r²SCAN+SOC predicts that BaNiSn₃ (space group I4mm) has a volume per atom of 26 Å³/atom. PBEsol gives SbVO4 (space group C2) a volume per atom of 16 Å³/atom. HSE06 gives bismuth-I ((112̄0) in-plane biaxial strain of +1.6%) a volume per atom of 37 Å³/atom. As measured, unstrained Bi (R-3m) has a volume of 35.38 Å³/atom (diffraction). r2SCAN gives barium fluorosilicate (BaSiF₆) (space group Fm3̄m) a volume per atom of 20 Å³/atom. Measurements on BaSiF6 (R-3m) find a volume of 13.08 Å³/atom (diffraction). PBEsol predicts that Hf₂WPd (space group P4/mmm) (+4.5% axial strain in the [110] direction) has a volume per atom of 18 Å³/atom. PBEsol+D3(BJ) gives RbNaS (space group P4/nmm) a volume per atom of 25 Å³/atom. In experiments on it, the volume is 27.78 Å³/atom (diffraction). r2SCAN gives EuGe2-type barium disilicide a volume per atom of 26 Å³/atom. In experiments on it, the volume is 25.20 Å³/atom (diffraction). r2SCAN predicts that B₂Al₅As₄Sb₃ (space group R3m) has a volume per atom of 23 Å³/atom. PET-OMAD-S (machine-learned potential) gives LuScN₂ (space group Cmmm) a volume per atom of 12 Å³/atom. r²SCAN+SOC predicts that In₄N₃P (space group P3m1) has a volume per atom of 18 Å³/atom. LAK gives PbSn₃Se₃S (space group Amm2) (remark: doubtful: it relaxed to a cell whose proportions differ from the given one's by over 8%) a volume per atom of 31 Å³/atom. PBEsol gives Sc₂InN₃ (space group Immm) ((010) in-plane biaxial strain of -0.8%) a volume per atom of 12 Å³/atom. PBEsol gives Ag₂CoSiO₄ (space group I4̄2m) a volume per atom of 13 Å³/atom. PBEsol gives KHg₂GaTe₄ (space group I4̄2m) a volume per atom of 35 Å³/atom. MACE-MPA-0 (machine-learned potential) gives Pb4SSeTe2 (space group R3m) a volume per atom of 32 Å³/atom. r²SCAN+rVV10 gives Ru₂CoAl₃ (space group P4/mmm) a volume per atom of 13 Å³/atom. r2SCAN gives InGaS₂Se (space group Cm) a volume per atom of 25 Å³/atom. MS-PBEl gives PtCu2Al (space group F-43m) a volume per atom of 13 Å³/atom. PBEsol predicts that Fe₂Pt₂Al (space group C2/m) has a volume per atom of 13 Å³/atom. r2SCAN gives BaCu (space group R3̄m) a volume per atom of 36 Å³/atom. PBEsol predicts that MoPt₂ (space group Immm) (-1% axial strain in the [010] direction) has a volume per atom of 15 Å³/atom. Measurements on unstrained MoPt2 (Immm) find a volume of 15.06 Å³/atom (diffraction). PBEsol gives Al₃P₂As (space group P6₃mc) a volume per atom of 21 Å³/atom. HSE06 predicts that L12 Pt₃Ag (-0.8% axial strain in the [001] direction) has a volume per atom of 16 Å³/atom. Measurements on unstrained Pt3Ag (Pm-3m) find a volume of 14.83 Å³/atom (diffraction). PBEsol predicts that BaMn₂Ge₂ (space group I4/mmm) has a volume per atom of 20 Å³/atom. LDA predicts that ZnSc₄As₄S (space group R3m) has a volume per atom of 25 Å³/atom. HSE06 gives Ca6Se3O2 (space group C2/m) a volume per atom of 23 Å³/atom. PBEsol gives zincblende magnesium telluride (-2% axial strain in the [110] direction) a volume per atom of 33 Å³/atom. In experiments on unstrained MgTe (P63mc), the volume is 33.00 Å³/atom (diffraction). SevenNet-l3i5 (machine-learned potential) gives Al₇P₆Sb (space group R3m) a volume per atom of 22 Å³/atom. PET-OMat-S (machine-learned potential) gives Li2MgZnAs2 (space group P-4m2) (1 + 1 superlattice) a volume per atom of 19 Å³/atom. HISS+SOC gives BaCaIrAgN (space group Imma) a volume per atom of 23 Å³/atom. HSE06 predicts that Pd₉InSb₂ (space group P3̄m1) has a volume per atom of 16 Å³/atom. SevenNet-0 (machine-learned potential) predicts that BeLiVO₄ (space group I4̄) ((100) in-plane biaxial strain of +0.75%) has a volume per atom of 12 Å³/atom.